We ran DFT (PBEsol) on Pb3Sn2HgTe6 [C2/m, #12] and found that its density of states within about 0.4 eV of the Fermi energy is 0.276 states/eV per atom, its shear modulus (VRH average) is 18.77 GPa, its E_Hill is 49.64 GPa, its Poisson's ratio νH in the Hill approximation is 0.322, its vL (polycrystal) is 2.986 km s⁻¹ and its S-wave velocity of the polycrystalline material is 1.530 km s⁻¹.
We ran DFT (r2SCAN) on Au3Ni4 [C2/m, #12] (ferromagnetic order) and found that its density of states within about 0.4 eV of the Fermi energy is 0.989 states/eV per atom, its spin polarization ratio near the Fermi energy is -66.62 % and its maximum local spin moment is 0.669 Bohr magnetons.
We ran WC on MgCd2Sc6In3 [C2/m, #12] and found that its density of states within about 0.4 eV of the Fermi energy is 0.808 states/eV per atom.
When CdGeTeO6 [P-31m, #162] is calculated with r2SCAN+D3(BJ), the density of states within about 0.4 eV of the Fermi energy is 0.562 states/eV per atom.
When Co6Li2CdSi3 [Cmmm] is calculated with DFT (PBEsol) (remark: doubtful: the average over energy may be far from the value at the Fermi level itself, and can even change the other way), the density of states within about 0.4 eV of the Fermi energy is 0.695 states/eV per atom.
When Hf2CoIn [P4/mmm, #123] (ferromagnetic order) is calculated with r2SCAN-L, the density of states within about 0.4 eV of the Fermi energy is 0.771 states/eV per atom, the spin polarization ratio near the Fermi energy is 11.09 % and the maximum local spin moment is 0.980 Bohr magnetons.
When Ir6SnGe [I-42m, #121] is calculated with DFT (r2SCAN), the density of states within about 0.4 eV of the Fermi energy is 0.638 states/eV per atom.
When Fe3Cu5 [P2/m, #10] is calculated with DFT (r2SCAN), the density of states within about 0.4 eV of the Fermi energy is 0.836 states/eV per atom and the maximum local spin moment is 3.030 Bohr magnetons.
Experiment gives Co (cubic close-packed (fcc), nanocrystalline, Fm-3m) an ordered moment of 1.8 μB (film, 21.6 nm, for Co, 300 K, SQUID magnetometry). When fcc cobalt (moments aligned ↑↑↓↓) is calculated with WC, the density of states within about 0.4 eV of the Fermi energy is 2.330 states/eV per atom, the maximum local spin moment is 0.000 Bohr magnetons and the energy relative to the state initialized with parallel spins is 139.3 meV per Co atom.
We ran DFT (r2SCAN) on CoPtAgAl3 [I4/mmm, #139] (same cell size and shape as CoNiAgAl3) and found that its density of states within about 0.4 eV of the Fermi energy is 0.215 states/eV per atom, its spin polarization ratio near the Fermi energy is 10.90 % and its maximum local spin moment is 1.196 Bohr magnetons.
When In4Al2N5P [P3m1, #156] is calculated with hybrid DFT (HSE06), the density of states within about 0.4 eV of the Fermi energy is 0.046 states/eV per atom.
We ran HSE06+D3(BJ) on NbPt4Se8Te2 [P3m1, #156] and found that its density of states within about 0.4 eV of the Fermi energy is 0.256 states/eV per atom.
When MnCu2Zn [P4/mmm, #123] ((001) plane strained biaxially by -1%) is calculated with DFT (PBEsol), the density of states within about 0.4 eV of the Fermi energy is 0.649 states/eV per atom, the maximum local spin moment is 3.108 Bohr magnetons, the strain-induced change in total energy is 0.515 meV atom⁻¹ and the direction-averaged in-plane stress σip (positive for tension) is -0.445 GPa.
When Bi2Ge2Se7 [C2/m, #12] is calculated with DFT-LDA (remark: doubtful: it relaxed to a cell whose proportions differ from the given one's by over 8%), the density of states within about 0.4 eV of the Fermi energy is 0.447 states/eV per atom.
When ZrTaSn2S8 [P2/m, #10] is calculated with r2SCAN+rVV10, the density of states within about 0.4 eV of the Fermi energy is 0.197 states/eV per atom.
When TiNbMo14 [Cmmm, #65] (-1.5% uniaxial deformation along [001]) is calculated with DFT (PBEsol), the density of states within about 0.4 eV of the Fermi energy is 0.583 states/eV per atom and the uniaxial normal stress (compression negative) is -4.454 GPa.
When Al6W5Ru [Immm] is calculated with MGGAC, the density of states within about 0.4 eV of the Fermi energy is 0.606 states/eV per atom.
When SrCa3Pt2Pd [R-3m, #166] (R-3m site ordering, fraction of unlike pairs = 50%) is calculated with DFT (PBEsol), the density of states within about 0.4 eV of the Fermi energy is 0.314 states/eV per atom and the relative energy taking the R3m atomic ordering with 50% unlike-species pairs as zero is 0.243 meV atom⁻¹.
When AgCu2GaS4 [Pmn21, #31] is calculated with r2SCAN-L, the density of states within about 0.4 eV of the Fermi energy is 0.693 states/eV per atom.
We ran DFT (r2SCAN) on La8As2Sb2SeS3 [C2/m, #12] and found that its density of states within about 0.4 eV of the Fermi energy is 0.420 states/eV per atom.
We ran DFT (PBEsol) on La2CuP2O [C2/m] (-1% biaxial strain in the (001) plane) and found that its density of states within about 0.4 eV of the Fermi energy is 0.143 states/eV per atom, its strain-induced change in total energy is 2.761 meV atom⁻¹ and its direction-averaged in-plane stress σip (positive for tension) is -2.156 GPa.
We ran DFT-LDA on Fe3Cu [P63/mmc] and found that its density of states within about 0.4 eV of the Fermi energy is 1.215 states/eV per atom, its spin polarization ratio near the Fermi energy is 29.32 %, its maximum local spin moment is 1.432 Bohr magnetons, its magnetocrystalline anisotropy energy (positive for an easy axis) is -0.124 meV atom⁻¹, its MCA energy density (+ easy axis, − easy plane) is -1.947 MJ/m³ and its local orbital moment on the most magnetic species is 0.028 Bohr magnetons.
When V2MoSe6 [P1, #1] (Cm-type ordering) is calculated with BEEF-vdW, the density of states within about 0.4 eV of the Fermi energy is 0.466 states/eV per atom.
We ran DFT (r2SCAN) on OsNi12Ga3 [P4/mmm] and found that its density of states within about 0.4 eV of the Fermi energy is 0.990 states/eV per atom.
We ran HSE12s on Ti6AlGa2N3 [C2/c] and found that its density of states within about 0.4 eV of the Fermi energy is 0.337 states/eV per atom.
We ran DFT (r2SCAN) on MgLaZn2In [F222, #22] (F222-type ordering) and found that its density of states within about 0.4 eV of the Fermi energy is 0.493 states/eV per atom.
When HfZr2Co9 [R-3m, #166] ((0001) plane strained biaxially by +2%) is calculated with hybrid DFT (HSE06), the density of states within about 0.4 eV of the Fermi energy is 0.783 states/eV per atom.
We ran DFT (PBEsol) on CoPdZrSi2 [F222, #22] (F222-type ordering) and found that its density of states within about 0.4 eV of the Fermi energy is 0.619 states/eV per atom and its energy relative to the I-4m2 ordering is -22.91 meV atom⁻¹.
We ran DFT (r2SCAN) on Hf2RuAl3 [P63/mmc, #194] (+3.6% uniaxial deformation along [11-20], cell otherwise fixed) and found that its density of states within about 0.4 eV of the Fermi energy is 0.691 states/eV per atom, its strain-induced change in total energy is 16.14 meV atom⁻¹ and its uniaxial normal stress (compression negative) is 8.331 GPa.
We ran rVV10 on NbZrPt2S8 [C2/m, #12] and found that its density of states within about 0.4 eV of the Fermi energy is 0.280 states/eV per atom.
When HfNbTaTiC4 [P-1, #2] ((100) plane strained biaxially by -2.4%) is calculated with r2SCAN+SOC, the density of states within about 0.4 eV of the Fermi energy is 0.268 states/eV per atom.
We ran DFT (PBEsol) on Zr2VCo2Cu [C2/m, #12] and found that its density of states within about 0.4 eV of the Fermi energy is 1.090 states/eV per atom.